Calculated properties

Within LDA, the (11-20) surface of InGaP2 (space group P3m1) (4.0 Å film) is found to have a calculated direct gap E_g,dir of 1.851 eV. In experiments on bulk Ga0.5In0.5P (alloy, F-43m), the band gap is 1.9 eV (298 K, direct, random alloy (disordered Ga/In)).
orthorhombic Sc2In2AlN5(010) surface (space group No. 44) (6.9 Å film) was studied in PBE, where its surface energy σ equals 0.83 J/m^2.
Within PBE, a neutral S-on-Te antisite in a sheet of Y2Te2S (35-atom cell) is found to have a CBM depth below vacuum of 4.94 eV.
Within PBE, monoclinic SnBiSbTe4 (space group No. 12) is found to have an average electron effective mass of 0.12 mₑ.
Within LDA, hexagonal TiO2 (space group No. 194) is found to have a cell volume per atom of 23.7 Å³/atom. Experimentally, TiO2 (P42/mnm) has a volume of 10.38 Å³/atom (diffraction).
Within WC, tetragonal AgCuZn2(110) surface (space group No. 123) (4.3 Å film) is found to have a surface energy σ of 1.50 J/m^2.
Within PBEsol, neutral F at an interstitial site in trigonal SnSi3Ge4 (space group No. 156) (32-atom cell) is found to have a N(E) within ~0.4 eV of E_F of 0.091 states/eV per atom.
Within PET-OMAD-S (machine-learned potential), SnSi4Ge4C (space group Cm) is found to have a cell volume per atom of 19.5 Å³/atom.